DFT results

Within HSE, CoMgSb (space group F-43m, #216) is found to have a theoretical energy gap of 0.00 eV.
Within DD-RSH-CAM+SOC, tetragonal YNbO4 (space group I41/a) (-1.5% uniaxial strain along [001]) is found to have a theoretical energy gap of 6.72 eV. As measured, YNbO4 (C2/c) has an optical gap of 4.4 eV (at an unstated temperature, from Tauc plots of transmittance, on a single crystal).
Hg2Cd4S4TeSe (space group P1, #1) ((001) in-plane biaxial strain of +3%) was studied in PBEsol0, where its theoretical energy gap equals 1.54 eV.
Al5Ag (space group P-3m1, #164) was studied in HSE, where its theoretical energy gap equals 0.00 eV.